Calculated properties

Zr₂CSn MAX phase was studied in PET-MAD-S 1.6 (machine-learned potential), where its volume equals 18.2 Å³ per atom. HfPtS2Se2 (space group Imm2) was studied in PBE, where its volume equals 23.1 Å³ per atom. SnPtSe₄ (space group P2/m) (ε_biax = -0.5% in the (100) plane) was studied in r2SCAN+D3(BJ), where its volume equals 23.6 Å³ per atom. BaW₆O₁₈ (space group P6mm) was studied in PBEsol, where its volume equals 14.5 Å³ per atom. Within r2SCAN+D3(BJ), anatase (TiO₂) (ε_biax = +1% in the (001) plane) is found to have a volume of 11.4 Å³ per atom. When unstrained TiO2 (I41/amd) is measured, the volume is 12.01 Å³/atom (diffraction). Sr₃AsBi (space group Pm-3m) was studied in PBEsol, where its volume equals 39.0 Å³ per atom. Cd₄ZnSe₅ (space group I-4m2) was studied in PET-MAD-S 1.6 (machine-learned potential), where its volume equals 27.5 Å³ per atom. Within PBEsol, LiV₂O₅ (space group Pmmn) is found to have a volume of 11.5 Å³ per atom. As measured, LiV2O5 (Cmcm) has a volume of 12.53 Å³/atom (diffraction). ScInN2 (space group P3m1) was studied in PBEsol, where its volume equals 14.8 Å³ per atom. Ca2Zn5O7 (space group R3m) was studied in rigid-ion Morse (force field), where its volume equals 13.4 Å³ per atom. Nb₂CSi (space group R-3m) (pressure: 10 GPa) was studied in PBE, where its volume equals 13.6 Å³ per atom. Within BLYP, PdAu (space group R-3m) (ε_biax = +1.5% in the (0001) plane) is found to have a volume of 18.0 Å³ per atom. Na₂O (space group Pn-3m) was studied in SevenNet-l3i5 (machine-learned potential), where its volume equals 21.7 Å³ per atom. Experiment gives Na2O (Fm-3m) a volume of 14.25 Å³/atom (diffraction). KTaO3 (space group Cmcm) was studied in PET-MAD-S 1.6 (machine-learned potential), where its volume equals 19.7 Å³ per atom. Measurements on KTaO3 (Pm-3m) find a volume of 12.69 Å³/atom (298 K, diffraction). Within PBEsol, CdSb (space group Pbca) is found to have a volume of 28.4 Å³ per atom. Experiment gives it a volume of 28.46 Å³/atom (diffraction). GaAlO₃ (space group R3c) (uniaxially strained by +1% along [1-100]) was studied in PBEsol, where its volume equals 9.1 Å³ per atom. Within PBE+D3, Ga₃AlP₄ (space group Amm2) (remark: doubtful: the cell isn't fully relaxed) is found to have a volume of 20.6 Å³ per atom. LaAl₂Ge₂ (space group P-3m1) was studied in r²SCAN, where its volume equals 22.5 Å³ per atom. As measured, it has a volume of 22.43 Å³/atom (diffraction). tetragonal BaSnF₄ was studied in PBE+D3(BJ), where its volume equals 17.6 Å³ per atom. Within PBEsol, BeLa₃PS₄ (space group P-43m) (ε_biax = -2% in the (001) plane) is found to have a volume of 24.5 Å³ per atom. Within MACE-MPA-0 (machine-learned potential), NiAuSn₈ (space group C222) (ε_biax = +1% in the (001) plane) is found to have a volume of 25.0 Å³ per atom. MnFe2Pd3 (space group P4/mmm) was studied in PBE, where its volume equals 14.2 Å³ per atom. Within PBEsol, AgCu6In5 (space group P3m1) (at 4 GPa) is found to have a volume of 16.5 Å³ per atom. Ba3SnTi2O9 (space group P4/mmm) was studied in r²SCAN, where its volume equals 13.2 Å³ per atom. Within r²SCAN, InGaTeSe (space group P2/m) (+0.8% uniaxial strain along [001]) is found to have a volume of 25.9 Å³ per atom. Within PET-OMAD-S (machine-learned potential), WC-type MoP is found to have a volume of 14.1 Å³ per atom. Experiment gives it a volume of 14.35 Å³/atom (diffraction). Within PBEsol+D3, BaFCl (space group P4/nmm) is found to have a volume of 22.3 Å³ per atom. In the lab, it shows a volume of 23.56 Å³/atom (diffraction). InAl₂P₃ (space group P3m1) was studied in SevenNet-l3i5 (machine-learned potential), where its volume equals 22.5 Å³ per atom. Within SCAN, B₅P₃As₂ (space group R3m) is found to have a volume of 12.4 Å³ per atom. Within rigid-ion Morse (force field), MgZn₄O₅ (space group R3m) (ε_biax = -1.5% in the (0001) plane) is found to have a volume of 11.5 Å³ per atom. Within PBEsol, Sn₂PbSi (space group P3m1) is found to have a volume of 31.9 Å³ per atom. Within PBEsol, Sn₂NO (space group R-3m) is found to have a volume of 15.0 Å³ per atom.